Simulation summary

tetragonal CuNi2H3 in I4/mmm / DFT-HSE06 / computed band-gap energy 0.00 eV
cubic Mg4N2S in Fd-3m / an optimally tuned hybrid / computed band-gap energy 3.92 eV
Ga2HfSe4 in R3m / DFT-HSE06 / computed band-gap energy 1.12 eV
tetragonal FeZr2 in I4/mcm, spin polarization neglected / DFT-r2SCAN / volume 18.6 Å^3/atom; vs experiment: FeZr2 (I4/mcm): volume 19.01 Å³/atom (diffraction)
tetragonal Ti3Fe2O8 in P43212 / r2SCAN+U / modulus of elasticity in shear 36 GPa / Young's modulus 99 GPa
cubic Sr3NaSiS3 in I-43m / DFT-HSE06 / computed minimum vertical gap between the valence and conduction bands 2.40 eV / computed E_gap with SO coupling 2.22 eV
monoclinic Al5InZn3Se12 in C2 / r2SCAN+rVV10 / magnetization M 0.00 μ_B/atom
rhombohedral Ni2Co2Ge in R-3m / DFT-r2SCAN / maximum local magnetic moment 1.94 μ_B / magnetisation μ0M 0.00 T / absolute value of the spin polarization at EF 0.00 % / magnetic energy difference ΔE = E_other − EFM (lowest-energy other order) -25 meV per magnetic atom
tetragonal CdHg2MgTe4 in I-42m / the study of doping limits (r2SCAN+rVV10, against HSE06's band edges) / depth of the n-type pinning level below the bottom of the conduction band -0.08 eV / p-type doping limit above the VBM 0.04 eV
MgCdBe2S4 in Pc / DFT-r2SCAN / modulus of elasticity in shear 35 GPa / Young's modulus 91 GPa
cubic WO3 (tungsten trioxide) in P213 / r2SCAN+U / computed band-gap energy 3.55 eV; vs experiment: WO3 (P21/c): band gap 2.8 eV (approximate)
triclinic Mo2TaRuSc17O36 in P1 / DFT-HSE06 / computed band-gap energy 1.72 eV
trigonal ScIn2B3O9 in P-3c1 / DFT-HSE06 / magnetization M 0.00 μ_B/atom
rhombohedral Al2Mo3W3 in R32 / DFT-r2SCAN / calculated density 12.16 g/cc / energy above the lowest-energy combination of other phases 14 meV/atom / cohesive energy per atom 6.17 eV per atom / D(EF) 0.44 per eV per atom
cubic Rh4Nb3Sb4 in P-43m, (110) face / RPBE / ΔE_H (RPBE) -0.51 eV
trigonal GeSi3As in P-3m1 / r2SCAN+D4 / volume 20.7 Å^3/atom